{"formula": "WFe", "sg": "Cmmm", "case": "+2% uniaxial strain along [001]", "xc": "DFT-PBEsol", "atomic volume [Å³ per atom]": 13.5}
{"formula": "AgCo₂Sn", "sg": "Pmm2, no. 25", "xc": "DFT-r2SCAN", "DOS within ~0.2 eV of E_F [states/eV per atom]": 0.638, "electron spin polarization in an energy window around E_F [%]": -54.88, "maximum local spin moment [μB]": 1.939}
{"formula": "AlGa₃As₂Sb₂", "sg": "P1, no. 1", "xc": "DFT-PBE", "atomic volume [Å³ per atom]": 27.0}
{"formula": "Zr3Ge3N8", "sg": "R3", "xc": "PET-OMat-S (machine-learned potential)", "remark": "without LO-TO splitting", "highest phonon wavenumber at q = 0 (without LO–TO splitting) [1/cm]": 790}
{"formula": "full-Heusler MnCo₂Ge", "xc": "DFT-r2SCAN", "atomic volume [Å³ per atom]": 11.5}
{"formula": "Na₂MnGeS₄", "sg": "I4̄2m, no. 121", "xc": "DFT-PBEsol", "a-axis length [Å]": 7.126, "lattice constant c [Å]": 6.212, "ρ [g/cc]": 3.178, "mean distance to the closest neighbouring atom [Å]": 2.453, "minimum first-shell distance around S [Å]": 2.242, "maximum distance from S to its first-shell neighbors [Å]": 2.422}
{"formula": "Hf₂Zr₃TaN₆", "sg": "P3m1, no. 156", "case": "(0001) in-plane biaxial strain of -3%", "xc": "DFT-PBE", "atomic volume [Å³ per atom]": 11.2}
{"formula": "wurtzite GaSb", "sg": "P6₃mc, no. 186", "case": "shear strain of +1.12% between the [11̄00] and [112̄0] directions", "xc": "DFT-PBEsol", "softest optical mode frequency at q = 0 (negative if unstable) [1/cm]": 35.62}
{"formula": "ThIrAl", "sg": "P6̄2m, no. 189", "case": "in the unit cell of ThIrGa", "xc": "DFT-r2SCAN", "DOS within ~0.2 eV of E_F [states/eV per atom]": 0.570}
{"formula": "SnSi3C4", "sg": "P-43m", "case": "-1% uniaxial strain along [111]", "xc": "DFT (LDA)", "atomic volume [Å³ per atom]": 11.1}
{"formula": "Ga₂SeS", "sg": "P3̄m1, no. 164", "lab value": "GaSe0.5S0.5 (alloy, layered hexagonal, P63/mmc): highest zone-centre phonon = 340 cm⁻¹ (Raman spectroscopy)", "xc": "RPBE+D3", "remark": "without LO-TO splitting", "highest phonon wavenumber at q = 0 (without LO–TO splitting) [1/cm]": 337}
{"formula": "ZrHf₂N₄", "sg": "R3m, no. 160", "xc": "DFT-PBE", "m_e* [m_0]": 0.27}
{"formula": "Hf₃ZrTiN₅", "sg": "Imm2, no. 44", "case": "(001) in-plane biaxial strain of -0.75%", "xc": "DFT-r2SCAN", "maximum distance from Zr to its first-shell neighbors [Å]": 2.306, "strain perpendicular to the (001) plane [%]": 0.519}
{"formula": "SnSi₃C₂Ge₂", "sg": "Cm, no. 8", "case": "+1% equibiaxial strain in (010), other strain components zero", "xc": "PET-OMAD-S (machine-learned potential)", "elastic strain energy [meV atom⁻¹]": 2.092, "half-trace of the in-plane stress tensor (compression negative) [GPa]": 2.052}
{"formula": "GeTe₂", "sg": "P4₂/nmc, no. 137", "xc": "PBE+D3(BJ)", "DOS within ~0.2 eV of E_F [states/eV per atom]": 0.387}
{"formula": "GaAlAsBi", "sg": "Pmm2, no. 25", "xc": "DFT-PBE", "softest optical mode frequency at q = 0 (negative if unstable) [1/cm]": 53.91}